## PtY2 in No. 62, Ag(Pt) defect, 1 in 8
r2SCAN meta-GGA results
lattice constant a: 7.148 Å
lattice constant b: 4.823 Å
lattice constant c: 8.844 Å
mean distance from the doped site to its 7 nearest neighbours: 3.046 Å
change in volume per atom: 0.915 %

## Ba3MoO6 in C2/m, Pb substituting for Ba (6-fold site), 1 in 12
r2SCAN meta-GGA results
lattice constant a: 10.50 Å
lattice constant b: 6.083 Å
lattice constant c: 6.282 Å
mean distance from the doped site to its 6 nearest neighbours: 2.510 Å
change in volume per atom: -1.135 %

## Hf3Ge3N8 in No. 5, Ga(Ge) defect (site 1 of 2), 1 in 6
r2SCAN meta-GGA results
lattice constant a: 9.677 Å
lattice constant b: 7.484 Å
lattice constant c: 6.690 Å
mean distance from the doped site to its 4 nearest neighbours: 2.014 Å
change in volume per atom: 0.701 %

## InBP2 in No. 156, Cd(In) defect (site 1 of 2), 1 in 8
r2SCAN meta-GGA results
lattice constant a: 3.612 Å
lattice constant c: 12.72 Å
mean distance from the doped site to its 4 nearest neighbours: 2.454 Å
change in volume per atom: -1.231 %

## AlCuCo in No. 156
DFT (PBEsol) results
lattice constant a: 2.630 Å
lattice constant c: 5.978 Å

## Sn2AlAgBa in No. 5
r2SCAN meta-GGA results
lattice constant a: 6.809 Å
lattice constant b: 11.66 Å
lattice constant c: 4.822 Å
density: 6.254 g/cm³
mean distance to the nearest neighbour: 2.929 Å
mean distance from Sn to its 4 nearest neighbours: 2.885 Å

## 1T-hafnium disulfide in No. 164, Li(Hf) defect, 1 in 9
r²SCAN+rVV10 results
lattice constant a: 3.637 Å
lattice constant c: 5.670 Å
mean distance from the doped site to its 6 nearest neighbours: 2.605 Å
change in volume per atom: -3.221 %

## InRh3Mg3 in No. 166, Co(Rh) defect, 16.7% Co
r2SCAN meta-GGA results
lattice constant a: 8.768 Å
lattice constant c: 5.345 Å
mean distance from the doped site to its 8 nearest neighbours: 2.663 Å
change in volume per atom: -1.360 %

## AlGa2N2P in No. 186, Si(P) defect, 1 in 6
r2SCAN meta-GGA results
lattice constant a: 3.347 Å
lattice constant c: 16.88 Å
mean distance from the doped site to its 4 nearest neighbours: 2.275 Å
change in volume per atom: -0.101 %

## yttrium scandate in No. 74, Ba(Y) defect, 1 in 6
r2SCAN meta-GGA results
lattice constant a: 5.651 Å
lattice constant b: 8.139 Å
lattice constant c: 5.573 Å
mean distance from the doped site to its 5 nearest neighbours: 2.563 Å
change in volume per atom: 2.471 %

## Al2BP2As in No. 119, Ge(B) defect, 1 in 5
DFT (PBEsol) results
lattice constant a: 3.716 Å
lattice constant c: 16.14 Å
mean distance from the doped site to its 4 nearest neighbours: 2.495 Å
change in volume per atom: 3.347 %

## Cu2SrB2O6 in No. 140, Al(B) defect, 1 in 8
HSE06 hybrid DFT results
remark: not the ground state
lattice constant a: 9.070 Å
lattice constant c: 6.776 Å
mean distance from the doped site to its 3 nearest neighbours: 1.677 Å
change in volume per atom: 1.333 %

## Sn3Pt2RhLa3 in No. 189
r2SCAN meta-GGA results
lattice constant a: 7.651 Å
lattice constant c: 4.192 Å
density: 9.890 g/cm³
mean distance to the nearest neighbour: 2.939 Å
shortest distance between two atoms: 2.800 Å

## eta-AuSn4 in Ccce
r2SCAN meta-GGA results
lattice constant a: 6.589 Å
lattice constant b: 11.92 Å
lattice constant c: 6.489 Å
density: 8.755 g/cm³
mean distance to the nearest neighbour: 2.894 Å
mean distance from Au to its 8 nearest neighbours: 2.898 Å
expt.: a = 6.547, b = 11.757, c = 6.496 Å (X-ray diffraction, on the paper's own axes); AuSn4 (η, PtSn4 type, Aea2): density = 9.2 g/cm³

## δ′-niobium nitride in No. 194, Pt(Nb) defect, 1 in 18
r2SCAN meta-GGA results
lattice constant a: 2.981 Å
lattice constant c: 5.579 Å
mean distance from the doped site to its 6 nearest neighbours: 2.380 Å
change in volume per atom: 0.734 %

## AgP2BiS6 in No. 2
r2SCAN meta-GGA results
lattice constant a: 6.456 Å
lattice constant b: 7.348 Å
lattice constant c: 9.811 Å
expt.: a = 6.383, b = 7.144, c = 9.537 Å (single crystal, 298 K, single-crystal X-ray diffraction, on the paper's own axes)